NiPtAl2 [P4/mmm, #123] (+1.5% shear deformation between [100] and [001]) was studied in r2SCAN meta-GGA, where its density of states within about 0.2 eV of the Fermi energy equals 0.401 states/eV per atom, its average Fermi velocity equals 6.790 10⁵ m/s, its strain energy Es equals 1.052 meV per atom and its τ_shear equals 1.724 GPa.
InGaO3 [P61, #169] was studied in r2SCAN meta-GGA (remark: doubtful), where its hole effective mass (harmonic mean over directions) equals 6.393 m_e.
Within r2SCAN meta-GGA, Mg2SiSe4 [Fd-3m, #227] is found to have an atomic volume of 22.1 Å³ per atom.
WTi2Si2C5 [R3m, #160] was studied in SG4, where its density of states within about 0.2 eV of the Fermi energy equals 0.335 states/eV per atom.
Within DFT (PBEsol), InF3 [R-3c, #167] ((0001) plane strained biaxially by -0.75%) is found to have a low-frequency dielectric constant of 6.5.
Within r2SCAN meta-GGA, BaAl2Ti2O8 [P-3] is found to have an elastic stiffness constant C13 of 52.78 GPa, an elastic stiffness constant C33 of 101.9 GPa, an elastic stiffness constant C44 of 24.40 GPa, a polycrystalline Poisson's ratio ν (Hill average) of 0.334, an aggregate compressional wave velocity VP of 5.998 km/s and a S-wave velocity of the polycrystalline material of 2.995 km/s.
Within r2SCAN meta-GGA, cubic perovskite RbHgF3 [Pm-3m] is found to have a density of 6.041 g/cm³, an average nearest-neighbor distance of 2.464 Å, an a-axis length of 4.552 Å and a Hg-site bond length averaged over the 6 nearest neighbours of 2.276 Å. Experiment gives it a = 4.47 Å (diffraction).
La3Au2Sn4 [C2/m, #12] was studied in DFT (PBEsol), where its min. optical phonon freq. at Γ (imag. as negative) equals 34.27 1/cm.
Co4ZnGaN2 [P-6m2, #187] was studied in DFT (PBEsol), where its bulk modulus B0 equals 203 GPa.
YPd2Al [P63/mmc, #194] ((0001) plane strained biaxially by -1%) was studied in r2SCAN meta-GGA, where its density of states within about 0.2 eV of the Fermi energy equals 0.545 states/eV per atom, its strain energy Es equals 2.255 meV per atom and its average in-plane normal stress (+ tensile, − compressive) equals -1.846 GPa.
Cu2AgSn6 [C2/m, #12] was studied in r2SCAN meta-GGA, where its atomic volume equals 22.7 Å³ per atom.
Within MACE-MPA-0 (machine-learned potential), Ga3AlPBi3 [Pmm2, #25] is found to have a Hill-averaged shear modulus GH of 16.94 GPa, a Hill-averaged Young's modulus of 45.36 GPa, a polycrystalline Poisson's ratio ν (Hill average) of 0.339, an aggregate compressional wave velocity VP of 3.319 km/s, a S-wave velocity of the polycrystalline material of 1.637 km/s and a Debye temperature from elastic wave velocities of 177.4 K.
Eu4La4Sb3As [Amm2, #38] was studied in DFT (PBEsol), where its E_f equals -0.93 eV atom⁻¹.
Within r2SCAN meta-GGA, Ir3Pd2 [I4/mmm, #139] is found to have an atomic volume of 14.5 Å³ per atom.
C12Cl8N4S2 [C2/m, #12] was studied in SevenNet-l3i5+D3(BJ) (machine-learned potential) (remark: doubtful: it relaxed to a cell whose proportions differ from the given one's by over 8%), where its E_f equals 0.15 eV atom⁻¹.
Within HSE06 hybrid DFT, cubic In2Ge2O7 (+1.2% uniaxial strain parallel to [110]) is found to have a computed minimum direct band gap of 3.139 eV, a strain energy Es of 0.919 meV per atom and a uniaxial stress (+ tensile, − compressive) of 2.525 GPa. As measured, unstrained In2Ge2O7 (C2/m) has a band gap of 4.43 eV.
Within PET-MAD-S 1.6 (machine-learned potential), AuCuIn2Sn4 [P3m1, #156] is found to have a min. optical phonon freq. at Γ (imag. as negative) of 37.29 1/cm.
La2Ni2SnSiN2 [P4mm] was studied in AM05, where its density of states within about 0.2 eV of the Fermi energy equals 0.465 states/eV per atom.
NiRe2O8 [P-3, #147] (collinear up-up-down state) was studied in SCAN+rVV10, where its magnetic moment per atom equals 0.06 Bohr magnetons per atom.
Within r2SCAN meta-GGA, Ti4AlGeC2 [P-6m2, #187] is found to have an atomic volume of 13.6 Å³ per atom.
K2ZrTaO6 [Fm-3m, #225] ((001) plane strained biaxially by +2.25%) was studied in HSEsol, where its atomic volume equals 13.8 Å³ per atom.
LiSbO2 [P4/nmm, #129] was studied in TPSS, where its hole effective mass (harmonic mean over directions) equals 0.520 m_e and its median optical transition energy equals 3.953 eV.
Cd5BeS5Se [Cm, #8] was studied in DFT (PBEsol), where its average electron effective mass equals 0.14 m_e.
Within r2SCAN meta-GGA, Co4Ni3Cu [P2/m, #10] is found to have a density of states within about 0.2 eV of the Fermi energy of 0.785 states/eV per atom, an electron spin polarization in an energy window around EF of -64.53 % and a largest local magnetic moment (spin contribution) of 1.931 μ_B.